Simulation summary

| Crystal | Space group | Case | Theory | Remark | Highest zone-center phonon [cm-1] | measured |
|---|---|---|---|---|---|---|
| ordered Sn2.5Si0.5C | R3m | - | PET-OMat-S (machine-learned potential) | without LO-TO splitting | 560 | - |
| Pb2 S2 Sn1 Te1 | P-3m1 | under 2 GPa | DFT-r2SCAN | without LO-TO splitting | 226 | - |
| Cu2 Hg1 Sn1 Te4 | I-42m | under biaxial strain of +1.5% in the (001) plane | DFT-PBEsol | without LO-TO splitting | 181 | - |
| Al1 Ba1 Pd1 Si2 | I4mm | - | DFT-r2SCAN | without LO-TO splitting | 302 | - |
| InN | F-43m | - | GFN1-xTB (tight binding) | without LO-TO splitting | 425 | InN (F-43m): highest zone-centre phonon 457 cm⁻¹ (film, Raman scattering) |
| ordered InP0.8As0.2 | Imm2 | - | DFT-r2SCAN | without LO-TO splitting | 335 | - |
| Cd8 S6 Se1 Te1 | R3m | uniaxially strained by +2% along [0001] | DFT-r2SCAN | without LO-TO splitting | 287 | - |
| Ca1 La2 N1 Pt1 | P4/mmm | - | DFT-r2SCAN | without LO-TO splitting | 437 | - |
| Au1 F6 K1 | R-3 | - | DFT-r2SCAN | without LO-TO splitting | 623 | - |
| S4 Sn1 Ti1 | P3m1 | - | rVV10 | without LO-TO splitting | 351 | - |
| Ge1 P1 Sr1 | P4/nmm | - | DFT-r2SCAN | without LO-TO splitting | 412 | - |
| Co1 Ti2 | I4/mcm | - | DFT-r2SCAN | without LO-TO splitting | 295 | - |
| NaLiCuPS4 | I-4 | +1.6% biaxial strain in the (001) plane | r²SCAN+D3(BJ) | without LO-TO splitting | 531 | - |
| CaCo2O6 | P-31m | - | DFT-PBEsol | without LO-TO splitting | 671 | - |
| Ni1 Ti2 Zr1 | P4/mmm | - | DFT-HSE06 | without LO-TO splitting | 257 | - |
| C1 N5 Ta6 | R32 | - | PET-OMat-S (machine-learned potential) | without LO-TO splitting | 689 | - |